At the HSE06 level, Y3Sc2GaN6 (Pmm2) shows a calculated lowest direct bandgap of 1.366 eV.
Measurements on PbO2 (P42/mnm) at ambient pressure find a volume of 13.88 Å³/atom (diffraction). According to LDA, fluorite-type lead dioxide (under an applied pressure of 4.5 GPa) has a cell volume per atom of 11.8 Å³ per atom.
At the N12 level, Y₂Pt₃PdGa₂ (P3m1, no. 156) shows a DOS within ~0.2 eV of EF of 0.510 states/eV per atom.
At the r2SCAN level, rhombohedral LaCuO₃ (uniaxial strain ∥ [112̄0]: -1%) shows a DOS within ~0.2 eV of EF of 0.247 states/eV per atom, a strain energy of 0.518 meV atom⁻¹ and an axial stress under uniaxial loading (tensile positive) of -1.336 GPa.